Calculated properties

PBE gives hexagonal CsYMn2O6 in P-6m2 a net magnetic moment of 0.59 μB/atom.

r²SCAN predicts that hexagonal WMo2C3 in P-6m2 (P = 9 GPa) has a lowest optical phonon at the zone centre (negative if imaginary) of 172.7 cm⁻¹.

PBEsol gives CuAu-ordered copper indium telluride in P-4m2 (P = 2 GPa) a bulk modulus of 61 GPa. Measurements on CuInTe2 (chalcopyrite, I-42d) at ambient pressure find a bulk modulus of 45.4 GPa.

r2SCAN+rVV10 predicts that a 2D sheet of GeBi2Se2Te2 has a calculated band gap of 0.46 eV.

PBEsol gives CsBSe3 in P21/c (remark: doubtful) a hole mass (harmonic mean over directions) of 1.093 m_e.

optB88-vdW gives 2H delafossite copper aluminum oxide ([0001] axis strained uniaxially by -4.5%) a lowest optical phonon at the zone centre (negative if imaginary) of 43.77 cm⁻¹.

PET-OMAD-S (machine-learned potential) gives tetragonal PtH4 in I41md (biaxially strained by +2% in the (001) plane) a lowest optical phonon at the zone centre (negative if imaginary) of -79.31 cm⁻¹.

r2SCAN+D4 predicts that rhombohedral ordered CdS0.5Se0.5 in R3m ([11-20], [0001] shear strain component = +5.4%) (remark: doubtful: the differences between the cells may be largely numerical noise or rounding) has a mean electron effective mass of 0.12 m_e.

LDA+U gives trigonal LaFe2TiO6 in P3m1 a net magnetic moment of 0.90 μB/atom.

MACE-MPA-0+D3(BJ) (machine-learned potential) predicts that Zn4SeTe3 in Pm has a shear modulus (Hill average) of 20.44 GPa, a Young's modulus (Hill average) of 54.31 GPa, a Poisson's ratio (Hill average) of 0.328, a longitudinal speed of sound in a polycrystal of 3.796 km/s, a transverse speed of sound in a polycrystal of 1.919 km/s and an elastic Debye temperature of 213.4 K.

r2SCAN+D3(BJ)-ATM gives HgZnSSe in R3m (remark: doubtful: the gap is so narrow that the bands may be inverted) a hole mass (harmonic mean over directions) of 0.215 m_e.

PBEsol predicts that SrPbHf2O6 in Pmm2 (remark: doubtful: it includes the strain energy of another functional's geometry) has a formation energy of -2.96 eV/atom.

PET-MAD-S 1.6+D3(BJ) (machine-learned potential) gives 3R-molybdenum disulfide in R3m (biaxially strained by +1% in the (0001) plane) an energy relative to the unstrained cell of 3.338 meV/atom and a mean in-plane stress, positive in tension of 2.893 GPa.

PBE predicts that tetragonal Ba2NbSnO6 in P4/mmm (biaxially strained by -0.75% in the (001) plane) (remark: doubtful) has a density of states within about 0.2 eV of the Fermi level of 0.141 states/eV per atom.

LDA gives tetragonal Ni2AsCl in P4mm (remark: doubtful: it includes the strain energy of another functional's geometry) a formation energy of -0.15 eV/atom.

HSE06@PBE gives In5Ga3Se6S2 in P3m1 (+1.6% uniaxial strain along [0001]) a calculated smallest direct gap of 1.279 eV.

PBE predicts that monoclinic SrAl6ZrO12 in C2 (biaxially strained by -3% in the (100) plane) has a hole mass (harmonic mean over directions) of 2.217 m_e, an energy relative to the unstrained cell of 14.08 meV/atom and a mean in-plane stress, positive in tension of -6.090 GPa.

rev-vdW-DF2 predicts that senarmontite (antimony trioxide) (biaxially strained by -0.5% in the (001) plane) has a volume of 17.0 Å³/atom. Experimentally, unstrained Sb2O3 (Fd-3m) has a volume of 17.10 Å³/atom (diffraction).

PBEsol predicts that Sn3Ge5 in P-43m has a formation energy of 0.04 eV/atom.

rev-vdW-DF2 gives TaMoTe4 in P-6m2 (+2.4% biaxial strain in the (0001) plane) a density of states within about 0.2 eV of the Fermi level of 0.528 states/eV per atom, an energy relative to the unstrained cell of 12.03 meV/atom and a mean in-plane stress, positive in tension of 3.121 GPa.

MS2 predicts that tetragonal Co7PtPd6 in P4/mmm has a net magnetic moment of 1.12 μB/atom.

rev-vdW-DF2 gives FeMnAsCl in Pmm2 a density of states within about 0.2 eV of the Fermi level of 0.585 states/eV per atom, a mean Fermi velocity of 2.728 10⁵ m/s, a spin polarisation near the Fermi level of 49.79 % and a largest spin moment on one atom of 2.459 μB.

PBE gives tetragonal Li2ZnOSe in P4/mmm a formation energy of -1.32 eV/atom.

revPBE+D3 predicts that CdZn3Se4 in Pm has a calculated band gap of 1.30 eV. When CdZn3Se4 (alloy, F-43m) is measured, the band gap is 2.46 eV (film, 15 K, photoluminescence).

r²SCAN gives monoclinic Cd3STe2 in Cm (biaxially strained by +2.4% in the (001) plane) a volume of 32.6 Å³/atom.

LDA gives MoPb2 in P6222 an elastic constant C44 of 54.74 GPa, a Poisson's ratio (Hill average) of 0.300, a longitudinal speed of sound in a polycrystal of 3.685 km/s, a transverse speed of sound in a polycrystal of 1.970 km/s and an elastic Debye temperature of 239.2 K.

PBEsol gives cubic Ag2NiSn in F-43m a volume of 16.1 Å³/atom.

PBE gives monoclinic ordered Si1.5Ge1.5N4 in Pm (biaxially strained by +2.4% in the (001) plane) (remark: doubtful) an energy relative to the unstrained cell of 15.26 meV/atom.

PET-OMat-S (machine-learned potential) gives hexagonal PdIrSi in P-62m (remark: without LO-TO splitting) a highest zone-center phonon frequency of 378 cm-1.

PBEsol predicts that orthorhombic ZrMo2N3 in Immm has a volume of 10.5 Å³/atom.

LDA predicts that cubic In4PN3 in P-43m has a density of 6.429 g/cm³, a mean distance to the nearest neighbour of 2.211 Å, a lattice constant a of 5.161 Å and a mean distance from the N site to its 4 nearest neighbours of 2.183 Å.

LDA gives cubic Fe3Li in Pm-3m a density of states within about 0.2 eV of the Fermi level of 0.758 states/eV per atom, a mean Fermi velocity of 3.247 10⁵ m/s, a spin polarisation near the Fermi level of -1.29 %, a shear modulus (Hill average) of 62.02 GPa, a Young's modulus (Hill average) of 166.5 GPa and an elastic constant C11 of 201.9 GPa.